[r2SCAN+rVV10] ScSbSe2Te [R3m], 2D form, 2L (remark: doubtful): E_vac − E_VBM = 6.3 eV
[PBE] ordered W0.5Mo0.5Se2 [P-6m2], biaxially strained by -1.6% in the (0001) plane: theoretical largest gap near EF = 0.823 eV, theoretical E_gap (HOMO-LUMO) = 0.823 eV; vs expt.: W0.5Mo0.5Se2 (monolayer, P63/mmc): optical gap = 1.63 eV (monolayer, 12 K, photoluminescence)
[PET-OMat-S (machine-learned potential)] TaMoCo4 [F-43m], Ru_{Co} defect, 1 in every 16 substituted: substitution energy = 0.3 eV
[optB88-vdW] ordered PtSe1.25S0.75, 2D form (remark: doubtful): E_vac − E_VBM = 6.0 eV
[PBE] Ti3GaAl2 [P2/m], (001) surface, 13.9 Å film: WF = 4.4 eV
[PBE] Mg6SnZnO8 [C2/m]: enthalpy of formation = -2.2 eV atom⁻¹
[PBEsol] PbSiO3 [Pm-3m], neutral Si_{Pb} defect, pure-element reservoirs, 40-atom supercell: defect formation energy = 1.5 eV
[PET-OMat-S+D3(BJ) (machine-learned potential)] BiInS3 [Cm]: mean atomic volume = 24 Å³ per atom
[r2SCAN+D3(BJ)] CeTe [Pm-3m]: DOS near EF (about ±0.2 eV) = 2.412 states/eV per atom, average vF = 1.040 10⁵ m/s, spin polarization around the Fermi energy = 89.46 %, largest local magnetic moment (spin contribution) = 1.372 Bohr magnetons; vs expt.: CeTe (Fm-3m): ordered moment = 0.3 μB (for Ce, at a low temperature)
[r2SCAN] (11-20)-oriented PbSbAsO6 surface [P312], 7.8 Å thick: electron affinity χ = 4.7 eV
[PET-MAD-S 1.6 (machine-learned potential)] zinc-blende ZnS [F-43m]: enthalpy of formation = -1.0 eV atom⁻¹; vs expt.: formation enthalpy = -205.98 kJ/mol (298 K, more stable of two crystalline forms)
[PBEsol] (001)-oriented ordered Zr0.2Ti0.8N surface [I4/m], 6.5 Å thick: WF = 2.9 eV